Computed values

AlB$_3$P$_4$ (space group Cm, monoclinic) | PBEsol on HSE06 bands with spin–orbit coupling (remark: doubtful) | hole mobility at 300 K (mean over directions) 783.3 cm²/(V s) | hole mobility at 300 K (in the strained plane, on average) 362.8 cm²/(V s) | hole mobility at 300 K (normal to the strained plane) 1624 cm²/(V s)
YIn$_5$O$_9$ (space group Cm, monoclinic) | DFT (r2SCAN) | mean distance from Y to its 6 nearest neighbours 2.282 Å | mean distance from In to its 6 nearest neighbours 2.231 Å
Ag$_3$SeF$_2$ (space group Immm, orthorhombic) | DFT (PBEsol) (remark: without LO-TO splitting) | top optical phonon 241 cm-1
La$_2$RhPd (space group Amm2, orthorhombic) | hybrid DFT (HSE06) | density of states within about 0.2 eV of the Fermi level 0.559 states/eV per atom | mean Fermi velocity 5.065 10⁵ m/s
LaPtSbO$_6$ (space group P312, trigonal), +1.6% (0001) biaxial strain, out-of-plane dimension fixed | DFT (r2SCAN) | lowest optical phonon at the zone centre (negative if imaginary) 111.3 cm⁻¹ | mean electronic relative permittivity 4.588 | long-wavelength refractive index (mean over directions) 2.142 | birefringence (extraordinary less ordinary index) -0.245
NbVIr$_2$ (space group P4/mmm, tetragonal) | hybrid DFT (HSE06) | calculated band gap 0.00 eV
GeMoTe$_3$ (space group R$\bar{3}$, rhombohedral) | DFT (r2SCAN) (remark: doubtful: it includes the strain energy of another functional's geometry) | energy of formation -0.10 eV/atom
Lu2NBi (space group P4/nmm) | DFT (LDA) | energy of formation -1.43 eV/atom
TiW$_3$ (space group Immm, orthorhombic) | r2SCAN+SOC | volume 15.8 Å³/atom
Li$_2$RaSiSe$_4$ (space group I$\bar{4}$2m, tetragonal) | DFT (PBEsol) | hole mass (harmonic mean over directions) 0.739 m_e | shear modulus (Hill average) 17.65 GPa | Young's modulus (Hill average) 45.68 GPa | elastic constant C11 63.25 GPa | elastic constant C12 31.74 GPa
Ta2NbAu (space group P4/mmm) | hybrid DFT (HSE06) | elastic Debye temperature 258.9 K
Bi2O2ClI (space group P4mm) | hybrid DFT (HSE06) | calculated smallest direct gap 2.848 eV
Ca$_2$ScSe$_3$ (space group C2/m, monoclinic) | hybrid DFT (HSE06) | calculated band gap 0.00 eV
Ti2InN (space group R-3m) | DFT (PBEsol) | density of states within about 0.2 eV of the Fermi level 0.685 states/eV per atom | mean Fermi velocity 2.456 10⁵ m/s
LiSrCuF$_6$ (space group P312, trigonal), +2.25% [1$\bar{1}$00] uniaxial strain, lateral dimensions fixed | DFT (PBEsol) | largest spin moment on one atom 1.127 μB | energy relative to the unstrained cell 1.823 meV/atom | uniaxial stress, positive in tension 1.945 GPa
LiNbO3-type zinc metatitanate (space group R3c, rhombohedral), +1.6% [1$\bar{1}$00] uniaxial strain, lateral dimensions fixed | DFT (PBEsol) | calculated smallest direct gap 2.903 eV; vs experiment: unstrained ZnTiO3 (R-3): band gap = 3.1 eV
CsRb$_3$K$_2$As$_2$ (space group P3m1, trigonal) | DFT (PBEsol) | energy of formation -0.30 eV/atom
PbZrP$_2$O$_8$ (space group P$\bar{3}$m1, trigonal) | DFT (PBEsol) | energy of formation -2.52 eV/atom
α-tin monoselenide (space group Pnma, orthorhombic) | GW (G0W0 from HSE06) | calculated band gap 1.16 eV; vs experiment: band gap = 0.9 eV (approximate)
D022 tantalum trialuminide, under biaxial strain of +2% in the (001) plane | optB86b-vdW (remark: without LO-TO splitting) | top optical phonon 325 cm-1
Ta$_2$O$_5$ (tantala) (space group Pmmn, orthorhombic), +3% [010] uniaxial strain | PET-OMAD-S (machine-learned potential) | volume 13.9 Å³/atom; vs experiment: unstrained Ta2O5 (Pmmm): volume = 12.73 Å³/atom (diffraction)
LaNi2Si (space group R-3m) | DFT (PBEsol) | volume 16.9 Å³/atom; vs experiment: volume = 17.63 Å³/atom (293 K, diffraction)
TiIrGe (space group P$\bar{6}$m2, hexagonal) | DFT (r2SCAN) | lattice constant a 4.254 Å | lattice constant c 2.865 Å | density 11.57 g/cm³ | mean distance to the nearest neighbour 2.585 Å | shortest distance from Ti to its first shell of neighbours 2.843 Å | longest distance from Ti to its first shell of neighbours 2.865 Å
Ba$_2$Co$_2$Zn (space group R$\bar{3}$m, rhombohedral) | DFT (PBEsol) | lowest optical phonon at the zone centre (negative if imaginary) 25.52 cm⁻¹
CaSn$_2$Sb (space group P4/mmm, tetragonal), under biaxial strain of -1.5% in the (001) plane | MS-B86bl | volume 26.7 Å³/atom
CsAg$_2$Cl$_3$ (space group Immm, orthorhombic) | hybrid DFT (HSE06) | calculated smallest direct gap 3.679 eV
Cs$_2$TiSe$_3$ (space group Cmcm, orthorhombic), under biaxial strain of +1% in the (010) plane | SG4 | volume 34.4 Å³/atom
BaPt$_3$ (space group R$\bar{3}$m, rhombohedral), -1.5% [11$\bar{2}$0] uniaxial strain | MACE-MPA-0 (machine-learned potential) | lowest optical phonon at the zone centre (negative if imaginary) 30.68 cm⁻¹
Ca$_2$Au (space group I4/mmm, tetragonal) | TM (remark: doubtful) | density of states within about 0.2 eV of the Fermi level 0.764 states/eV per atom | mean Fermi velocity 4.916 10⁵ m/s
PbMgSnS$_3$ (space group P3m1, trigonal), constrained to the PbCdSnS$_3$ lattice | hybrid DFT (HSE06) | calculated smallest direct gap 0.872 eV
V2Mn3Al (space group Cmmm), -0.8% uniaxial strain along [100] | DFT (r2SCAN) (remark: doubtful; without LO-TO splitting) | top optical phonon 369 cm-1
Rh$_2$CuSi (space group Immm, orthorhombic) | DFT (r2SCAN) | calculated band gap 0.00 eV